Calculated properties

HSE06 predicts that a neutral silicon-site vacancy (site 2 of 2) in a sheet of silicon diarsenide (48-atom supercell, As-rich conditions) has a defect formation energy of 2.04 eV.
r2SCAN+rVV10 predicts that Zn3CoF8 in C2/m has a net moment of 0.25 μB per atom.
OFR2 predicts that Co4CN in Fdd2 has a calculated band gap of 0.00 eV.
PBEsol predicts that Lu2Au2In(100) in P4/mbm (film thickness 7.7 Å) has a work function of 3.76 eV.
r2SCAN+rVV10 gives CaCo2B2N(100) in I4/mmm (film thickness 6.9 Å) a work function of 3.86 eV.
HSE06 gives nickel substituting for ruthenium (site 3 of 3) in Ru6RhAl7 in P4/mmm (dopant: Ni, 16.7%) a density of states within about 0.4 eV of the Fermi level of 0.439 states/eV per atom.
PET-OMat-S (machine-learned potential) predicts that ScTiCo2 in P4/mmm has a volume of 14.2 Å³ per atom.
HSEsol predicts that Y2ZrIr3(10-10) in P6_3/mmc (film thickness 14.6 Å) has a calculated band gap of 0.00 eV.
r²SCAN predicts that the (101) surface of AuAlS2 in P42/m (4.2 Å film) has a surface energy of 0.42 J/m².
HSEsol predicts that MgNiO3(100) in Pnma (film thickness 10.2 Å) has a calculated smallest direct gap of 1.149 eV.
WC gives AgAlSiO4 in I-4 a calculated widest gap near the Fermi level of 2.149 eV and a calculated gap between filled and empty levels of 2.149 eV.
PBEsol predicts that Cu2HgGeS2Se2 in Fmm2 (remark: without LO-TO splitting) has a top optical phonon of 331 cm⁻¹.
PBEsol+D3(BJ) predicts that gallium substituting for mercury in Cd2Hg2SeTe3 in P-4m2 (substituted fraction x = 1/8) (remark: doubtful: it includes the strain energy of another functional's geometry) has a substitution energy of 0.14 eV.
r²SCAN predicts that niobium substituting for scandium in rock-salt scandium nitride (substituted fraction x = 1/16) has a calculated widest gap near the Fermi level of 0.228 eV and a calculated gap between filled and empty levels of 0.000 eV. Measurements on undoped ScN (rock salt, Fm-3m) find a band gap of 1.2 eV (ARPES).
HSE06 gives BaCaAu10 in Pmmm a density of states within about 0.4 eV of the Fermi level of 0.305 states/eV per atom.
r²SCAN gives Pt4NiAlCo4 in Cmmm a density of 13.97 g/cm³, a mean distance to the nearest neighbour of 2.603 Å, a lattice constant a of 3.690 Å, a lattice constant b of 19.19 Å, a lattice constant c of 3.697 Å and a mean distance from Al to its 14 nearest neighbours of 2.777 Å.
r²SCAN predicts that iron substituting for cobalt (site 4 of 4) in Co7Cu in R-3m (dopant: Fe, 3.57%) has a density of states within about 0.4 eV of the Fermi level of 0.723 states/eV per atom, a spin polarisation near the Fermi level of -61.68 %, a net spin moment of the cell of 51.77 μB and a largest spin moment on one atom of 2.966 μB.
PET-MAD-S 1.6 (machine-learned potential) gives FrAsH in C2/m (remark: doubtful: it relaxed to a cell whose proportions differ from the given one's by over 8%) a volume of 30.9 Å³ per atom.
HSE06 gives CoPdNi(001) in C2/m (film thickness 10.1 Å) (remark: doubtful: it includes the strain energy of another functional's geometry) a surface energy of 1.48 J/m².
HSE06 gives Ge4S2SeTe(11-20) in R3m (film thickness 7.8 Å) a calculated smallest direct gap of 1.630 eV.
HSE06 gives Au2SiTe4(101) in I-42m (film thickness 15.6 Å) a calculated band gap of 0.00 eV.
BEEF-vdW predicts that bismuth substituting for molybdenum (site 1 of 2) in ZrTaMo2S8 in Pmm2 (substituted fraction x = 1/4) has a substitution energy of 3.61 eV.
HSEsol+SOC gives LaTaSi3 in P6_3/mmc a density of states within about 0.2 eV of the Fermi level of 0.319 states/eV per atom.
HSE06 gives monoclinic Ba2BiSbO6(010) (film thickness 9.0 Å) an ionization potential of 5.24 eV.
HSE06 gives TiRu4Ge3 in I4/mmm (remark: doubtful: it includes the strain energy of another functional's geometry) an energy of formation of -0.67 eV per atom.
PET-MAD-S 1.6 (machine-learned potential) predicts that arsenic substituting for tellurium (next to 2 Cd and 2 Hg) in Cd4HgS3Te2 in Cm (substituted fraction x = 1/6) has a substitution energy of 0.98 eV.
PBEsol predicts that Ta3NbMn2In2 in I4/mmm has a density of states within about 0.4 eV of the Fermi level of 0.724 states/eV per atom and an energy of mixing from Nb2MnIn and Ta2MnIn in the P4/mmm structure of -0.841 meV/atom.
r²SCAN gives AuAg5Zn6 in Cmmm a density of states within about 0.4 eV of the Fermi level of 0.232 states/eV per atom.
r²SCAN gives BaReF6(11-20) in R-3m (film thickness 3.7 Å) a net moment of 0.38 μB per atom.
PBEsol predicts that Ca3Ir2Ge4 in C2/m has an energy of formation of -0.67 eV per atom.
PET-OMat-S (machine-learned potential) predicts that silver indium selenide in Fdd2 has a volume of 29.0 Å³ per atom. Experiment gives AgInSe2 (I-42d) a volume of 27.27 Å³/atom (diffraction).
rev-vdW-DF2 predicts that Cr2Al3 in P4132 (remark: doubtful: it includes the strain energy of another functional's geometry) has an energy of formation of -0.11 eV per atom. When Cr0.4Al0.6 (alloy) is measured, the formation enthalpy is -3.6 kcal/mol.